First-principles data

At the MACE-MPA-0 (machine-learned potential) level, CCrHf2N2 (I4/mmm) (remark: not the ground state) shows a lowest optical phonon at the zone centre (negative if imaginary) of 98.58 cm⁻¹.

At the PET-OMat-S+D3(BJ) (machine-learned potential) level, CdZnSeTe (Pmm2) shows an energy of formation of -0.32 eV per atom.

At the DFT-HSE06 level, ordered Cd0.5Zn0.5Se (Pmc2_1) shows a theoretical band gap of 1.46 eV. Experiment gives Cd0.5Zn0.5Se (alloy, F-43m) a band gap of 2.1 eV (experimental value quoted from Adachi's 2009 compilation).

At the vdW-DF-cx level, CoNiSi4 (R-3m) (+1% equibiaxial strain in (0001)) shows a density of states within about 0.2 eV of the Fermi level of 0.202 states/eV per atom, an energy relative to the unstrained cell of 2.644 meV/atom and a mean in-plane stress, positive in tension of 3.235 GPa.

At the MACE-MPA-0 (machine-learned potential) level, Ge2MoSi4W2 (Cm) shows a bulk modulus of 240 GPa.

According to DFT-PBE, As3Ba4 (I-43d) has a density of states within about 0.4 eV of the Fermi level of 0.652 states/eV per atom.

At the DFT (LDA) level, MnAs (manganese arsenide) (Pnma) shows an energy of formation of -0.28 eV per atom. In experiments on MnAs (hexagonal, P63/mmc), the formation enthalpy is -57 kJ/mol (298 K).

At the rev-vdW-DF2 level, ZnGeO2 (P4/nmm) shows a density of 5.184 g/cm³, a mean distance to the nearest neighbour of 2.025 Å, a lattice constant a of 3.798 Å, a lattice constant c of 7.552 Å and a mean distance from the Zn site to its 4 nearest neighbours of 1.987 Å.